Simulation summary

| crystal | space group | system | method | remark | result | experiment |
|---|---|---|---|---|---|---|
| Ru$_2$Ba$_2$N$_3$F$_3$ | Fmm2 | -0.8% uniaxial strain along [100] | PET-OMAD-S (machine-learned potential) | - | volume 18.6 Å³/atom | - |
| TiSc$_3$N$_4$ | Pm$\bar{3}$m | +3% uniaxial strain along [111], other dimensions held | SevenNet-0 (machine-learned potential) | - | energy relative to the unstrained cell 10.53 meV/atom; uniaxial stress, positive in tension 10.41 GPa | - |
| α-LiAlO2 | R-3m | +1.6% uniaxial strain along [1-100] | GGA-PBE | - | mean transverse strain -0.255 % | - |
| EuAl2S4 | Cccm | - | PBE+U | - | lattice constant a 5.965 Å; lattice constant b 10.55 Å; lattice constant c 10.59 Å | - |
| MgGeO$_2$ | P4mm | - | LDA | doubtful | hole mass (harmonic mean over directions) 1.386 m_e | - |
| AlCuTe$_2$ | P3m1 | - | PET-OMAD-S (machine-learned potential) | - | volume 27.1 Å³/atom | - |
| Ti6FeTeS | P-6 | on the lattice of Zr6FeTeS | GGA-PBEsol | - | density of states within about 0.2 eV of the Fermi level 1.302 states/eV per atom | - |
| CrBr$_2$ | P$\bar{1}$ | +1% biaxial strain in the (001) plane, other dimensions held | PBE+D3(BJ) | doubtful | electron effective mass 1.17 m_e | - |
| NbLiO$_3$ | Cmcm | - | GGA-PBEsol | - | density 3.542 g/cm³; mean distance to the nearest neighbour 1.897 Å; lattice constant a 6.539 Å; lattice constant b 7.543 Å; lattice constant c 5.621 Å; shortest distance from Nb to another atom 1.777 Å | NbLiO3 (R3c): density 4700 kg/m³ (single crystal, trigonal 3m) |
| Ta2NbGe3 | P-3m1 | - | PET-OMat-S (machine-learned potential) | without LO-TO splitting | highest zone-center phonon 243 cm-1 | - |
| ordered Mg$_{0.6}$Zn$_{0.4}$O | I4/mmm | at 20 GPa | GGA-PBE | - | change in volume -9.706 % | - |
| SnTlLiAs$_2$ | P$\bar{4}$m2 | - | MACE-MPA-0 (machine-learned potential) | - | elastic constant C11 22.02 GPa; elastic constant C12 19.69 GPa; elastic constant C13 21.55 GPa; elastic constant C33 46.38 GPa; elastic constant C44 -2.92 GPa | - |
| A15 GaMo$_3$ | - | - | GGA-PBE | - | density 9.689 g/cm³; mean distance to the nearest neighbour 2.557 Å; lattice constant a 4.967 Å; mean distance from the Mo site to its 14 nearest neighbours 2.886 Å | a = 4.938 Å (2 K, diffraction) |
| NiCo$_4$Fe | P3m1 | -0.5% biaxial strain in the (0001) plane | GGA-PBEsol | - | strain normal to the (0001) plane 0.294 % | - |
| CdCa$_6$Sr | P4/mmm | +1.6% biaxial strain in the (001) plane | GGA-PBEsol | - | volume 37.8 Å³/atom | - |
| L1₁-ordered CuPt | - | -2% uniaxial strain along [0001] | GGA-PBE | - | mean transverse strain 0.529 % | - |
| B1 SrSe | - | - | GW (G0W0@PBEsol) | - | calculated smallest direct gap 4.209 eV | smallest direct gap 4.47 eV (NaCl structure, 2 K, at X) |
| Sn$_6$Mn$_3$Fe$_3$Sc | P6mm | -0.75% biaxial strain in the (0001) plane | GGA-PBE | - | lattice constant a 5.366 Å; lattice constant c 8.983 Å; density 8.078 g/cm³; mean distance to the nearest neighbour 2.732 Å; shortest distance from Sn to its first shell of neighbours 2.703 Å; longest distance from Sn to its first shell of neighbours 3.064 Å | - |
| AgCo | P$\bar{6}$m2 | -1% uniaxial strain along [11-20] | MACE-MPA-0 (machine-learned potential) | - | energy relative to the unstrained cell 0.718 meV/atom; uniaxial stress, positive in tension -1.598 GPa | - |
| TaSbO$_5$ | Pm | - | PBE0@PBE | - | calculated smallest direct gap 4.104 eV | - |
| NbW | Pm$\bar{3}$m | at 4 GPa | LAK | - | density of states within about 0.2 eV of the Fermi level 0.682 states/eV per atom; mean Fermi velocity 7.102 10⁵ m/s | - |
| Sn$_2$Ga | Fm$\bar{3}$m | - | r²SCAN | - | volume 26.6 Å³/atom | - |
| MoTa$_5$C$_3$N$_3$ | P3m1 | +2% uniaxial strain along [11-20], other dimensions held | PET-OMat-S (machine-learned potential) | - | energy relative to the unstrained cell 7.139 meV/atom; uniaxial stress, positive in tension 10.27 GPa | - |
| ordered Ga$_{0.5}$Al$_{0.5}$N | P3m1 | - | RPBE | - | formation energy -0.71 eV/atom | - |
| WSnSe$_4$ | P2/m | at 2 GPa | rev-vdW-DF2 | - | calculated band gap 0.00 eV | - |
| Al$_5$Nb | P6$_3$22 | - | optB88-vdW | - | volume 16.7 Å³/atom | - |
| Fe3CoNi | Fmm2 | -1.2% biaxial strain in the (100) plane | GGA-PBEsol | doubtful | density of states within about 0.2 eV of the Fermi level 0.908 states/eV per atom | - |
| NiPd$_2$IrSi$_4$ | Pm | - | MACE-MPA-0 (machine-learned potential) | without LO-TO splitting | highest zone-center phonon 399 cm-1 | - |
| AlFe$_2$Mn | R$\bar{3}$m | - | LDA | - | volume 10.6 Å³/atom | - |
| Be$_2$LiBO$_3$F$_2$ | R32 | - | AM05 | - | electron effective mass 0.66 m_e | - |
| LuYF$_6$ | P2/m | - | GGA-PBEsol | - | mean electronic relative permittivity 2.451; long-wavelength refractive index (mean over directions) 1.565 | - |
| ordered W$_{0.375}$Mo$_{0.625}$N | P$\bar{6}$m2 | +1.5% uniaxial strain along [0001] | PET-OMAD-S (machine-learned potential) | - | volume 10.0 Å³/atom | - |